DFT results

compound  space group  system  functional  remark  calculated bandgap energy [eV]  expt.
AsOF  P21  started as P1  rev-vdW-DF2  -  3.73  -
corundum-type Mg4Ta2O9  P-3c1  at 3 GPa  mBJ  -  5.89  -
AgC$_{2}$N$_{3}$ (silver(I) dicyanamide)  Pnma  -3% biaxial strain in the (001) plane  HSE06  -  4.57  -
Fe$_{3}$SrBa$_{2}$O$_{9}$  P$\bar{3}$m1  +2.25% shear strain between [11-20] and [1-100]  r²SCAN+rVV10  -  0.00  -
Ga$_{4}$Au$_{3}$AgO$_{8}$  R$\bar{3}$m  -  evGW@r²SCAN  -  1.52  -
CuSc$_{2}$Hf  P4/mmm  -  HSE06  -  0.00  -
Zn$_{3}$PdBa  Pm$\bar{3}$m  -  HSE06  -  0.00  -
Ba$_{3}$WO$_{6}$ (tribarium tungstate)  Fm$\bar{3}$m  at 5 GPa  LDA  -  2.60  -
CI$_{3}$F  Pnma  at 1.5 GPa  r²SCAN+D3(BJ)  -  1.91  -
NiIr$_{2}$  P$\bar{3}$m1  -0.75% biaxial strain in the (11-20) plane  HSE12s  -  0.00  -
AlHfTi$_{6}$  P$\bar{6}$m2  -  PBEsol+DMFT  -  0.00  -
PbTe (lead(II) telluride)  P6$_{3}$/mmc  +2% uniaxial strain along [0001]  LDA  -  0.00  unstrained PbTe (Fm-3m): band gap = 0.31 eV (direct)
C10H7I2NO3S  P-1  -  TASK  -  2.98  -
Fe13Ir3  P4/mmm  -  PBEsol  -  0.00  -
Ni$_{2}$ZrGe  P6$_{3}$/mmc  +2.4% biaxial strain in the (0001) plane  MS-PBEl  -  0.00  -
α-oxygen (O)  -  -4.5% biaxial strain in the (100) plane, other dimensions held  HSE06+D3(BJ)  doubtful: the cells may differ in a second way, such as a distortion that only some of them made, so their differences needn't come from the stated change  4.06  -
Mo$_{2}$W$_{3}$N$_{5}$  Cm  +1% biaxial strain in the (001) plane  WC  -  0.00  -
AgCrP$_{2}$S$_{6}$ (silver chromium thiophosphate)  P2/c  +2.4% uniaxial strain along [001]  HSE06  not the ground state; doubtful: the step to a band edge, which was taken from another method's bands, may not hold here  1.98  unstrained AgCrP2S6 (P2/c): optical gap = 1.32 eV (300 K, absorption onset from transmission and reflection)
CuPdAsO  P4/nmm  +1.5% biaxial strain in the (001) plane, other dimensions held  PBEsol  -  0.00  -
C10H12Cl2AuN4O2  P-1  -  HSE06+D3(BJ)  doubtful: a missing or small moment may come from starting with too little spin, or none  0.00  -
Mg4ZrAg5  P4/mmm  +1% biaxial strain in the (110) plane  PBEsol  -  0.00  -
ZnMg$_{3}$Cu$_{4}$Ag  Fmm2  -  HSE06  -  0.00  -
Li3SbO4  I4/mmm  -  evGW@r²SCAN  -  4.88  -
orthorhombic NiPtCoSi3  Pmm2, #25  +1% biaxial strain in (100), no Poisson relaxation  r²SCAN  -  0.00  -